Simulation summary

Crystal, Space group, System, Method, Remark, Result, experiment
1T-TaSe2, P-3m1, -0.75% biaxial strain in the (0001) plane, r²SCAN+rVV10, -, volume 22.1 Å³ per atom, unstrained TaSe2 (P63/mmc): volume = 21.67 Å³/atom (diffraction)
titanium zinc lead carbide (Ti4ZnPbC2), #187, -, DFT-PBE, -, lattice constant a 3.147 Å; lattice constant c 13.83 Å; density 6.836 g/cm³; mean distance to the nearest neighbour 2.340 Å, -
In2TeSe, #160, -, DFT (LDA), without LO-TO splitting, top optical phonon 215 cm⁻¹, -
rock-salt scandium monophosphide, -, -, MACE-MPA-0 (machine-learned potential), -, bulk modulus 102 GPa, -
Ga4Al2Sb2PN3, Pm, +2.4% uniaxial strain along [001], DFT-PBEsol, -, volume 18.4 Å³ per atom, -
barium manganese antimonide (BaMn2Sb2), #139, +1.2% uniaxial deformation along [110], MACE-MPA-0 (machine-learned potential), not the ground state, "energy relative to the unstrained cell 0.475 meV/atom; uniaxial stress, positive in tension 0.480 GPa", -
antifluorite dilithium selenide, -, -, HSE06@PBE, -, calculated band gap 3.81 eV, -
lithium lead tin sulfide (Li2PbSnS5), #156, -, rSCAN, doubtful: it includes the strain energy of another functional's geometry, energy of formation -0.65 eV per atom, -
Bi2Sb2S3Te3, #8, -, PBE+D3(BJ), -, lattice constant a 19.49 Å; lattice constant b 4.136 Å; lattice constant c 7.142 Å; density 6.631 g/cm³; mean distance to the nearest neighbour 2.828 Å; β of the conventional cell 97.22 °, -
GeSi3, R3m, at 3 GPa, PET-OMAD-S (machine-learned potential), -, lowest optical phonon at the zone centre (negative if imaginary) 77.77 cm⁻¹, -
HfNbCr2Al2C2, #156, -, SevenNet-l3i5 (machine-learned potential), -, energy of formation -0.33 eV per atom, -
Si5Ge3, #215, "biaxial ε∥ = -2.4%, (111) plane", Tersoff (force field), -, volume 20.2 Å³ per atom, -